First-principles data

DFT-PBEsol gives CaFe7O12 in Im-3 (remark: not the ground state) a formation energy of -1.47 eV/atom.
DFT-PBEsol predicts that Co3Ga in Pm-3m (+1% biaxial strain in the (001) plane) has a density of states within about 0.2 eV of the Fermi level of 1.605 states/eV per atom, a mean Fermi velocity of 1.483 10⁵ m/s, a spin polarisation near the Fermi level of -83.69 %, a largest spin moment on one atom of 1.402 μB, a magnetocrystalline anisotropy (positive for an easy axis) of -0.002 meV/atom and a magnetocrystalline anisotropy per volume (positive for an easy axis) of -0.030 MJ/m³.
DFT-PBEsol predicts that LaHfP2 in R-3m has a formation energy of -1.46 eV/atom.
DFT (r2SCAN) predicts that CrRh3 in Pmmn has a calculated band gap of 0.00 eV.
DFT (r2SCAN) predicts that wolframite-type scandium orthotantalate (uniaxial strain ε = -2.4% along [010]) has a volume of 11.6 Å³/atom.
DFT (LDA) gives CuCd2AlTe4 in I-42m a hole mass (harmonic mean over directions) of 0.176 m_e.
hybrid DFT (HSE06) predicts that CaBeSbH in #156 has a formation energy of -0.63 eV/atom.
PBEsol+DMFT predicts that Hf₂Fe₂Zn in #71 has a largest lasting moment of a d shell in the paramagnet of 0.353 μB, a largest instantaneous moment of a d shell of 1.765 μB and a mass enhancement of the quasiparticles of 1.357.
SevenNet-l3i5 (machine-learned potential) gives NbCoSi in R-3m an elastic constant C44 of 63.02 GPa, a Poisson's ratio (Hill average) of 0.365, a longitudinal speed of sound in a polycrystal of 5.696 km/s, a transverse speed of sound in a polycrystal of 2.626 km/s and an elastic Debye temperature of 354.9 K.
hybrid DFT (HSE06) predicts that CsAsS₃ in #71 has a formation energy of -0.57 eV/atom.
SOGGA predicts that Sr₂AgO₂Br in #166 has a median energy of the optical transitions of 7.076 eV.
hybrid DFT (HSE06) predicts that zirconium monosulfide in #129 ((110) in-plane biaxial strain of +3%, no out-of-plane cell relaxation) has a calculated band gap of 0.00 eV. In experiments on unstrained ZrS (NaCl type, Fm-3m), the band gap is 0 eV (a metal, no gap).
DFT (r2SCAN) gives digallium trisulfide in #8 (+1.6% strain along [001], no Poisson relaxation) a mean electron effective mass of 0.35 m_e.
vdW-DF3-opt1 gives HgAsP in P3m1 a bulk modulus of 23 GPa.
DFT-PBEsol gives Pd3Se2 in Cmcm (on the lattice of Ni3Se2) a mean distance to the nearest neighbour of 2.376 Å and a mean distance from the Pd site to its first shell of neighbours of 2.543 Å.
DFT-PBEsol gives hexagonal lanthanum sesquioxide in #164 ((112̄0) in-plane biaxial strain of +2%, no out-of-plane cell relaxation) a static dielectric constant of 32.7. Experiment gives unstrained La2O3 (P-3m1) a static permittivity of 30 (approximate).
hybrid DFT (HSE06) gives Y₄CNS₂ in #10 a calculated band gap of 0.00 eV.
DFT (r2SCAN) gives InGaAl₄Bi₄P₂ in #8 a mean distance from the Bi site to its 4 nearest neighbours of 2.740 Å.
CHGNet 0.3.0+D3(BJ) (machine-learned potential) gives CH₇F₅N₆O₂S in #2 (under 2 GPa pressure) (remark: doubtful: it relaxed to a cell whose proportions differ from the given one's by over 8%) a volume of 8.7 Å³/atom. In experiments on CH7F5N6O2S (P-1) at ambient pressure, the volume is 10.11 Å³/atom (293 K, diffraction).
DFT (r2SCAN) gives TaNbPd in #129 ((001) in-plane biaxial strain of -1.5%) a density of states within about 0.2 eV of the Fermi level of 0.696 states/eV per atom, an energy relative to the unstrained cell of 6.555 meV/atom and a mean in-plane stress, positive in tension of -4.477 GPa.
PET-OMat-S (machine-learned potential) gives PbMnMgF₆ in #149 (remark: without LO-TO splitting) a highest zone-center phonon frequency of 411 cm-1.
rev-vdW-DF2 gives TaSn₄S₁₀ in #164 a volume of 22.2 Å³/atom.
DFT-PBEsol predicts that ScMn₂B₆ in #71 (NM calculation) has a volume of 8.4 Å³/atom.
hybrid DFT (HSE06) predicts that SnGe₃Se₂Te₂ in #160 (uniaxial strain ε = -1.5% along [11̄00]) has a calculated smallest direct gap of 0.729 eV.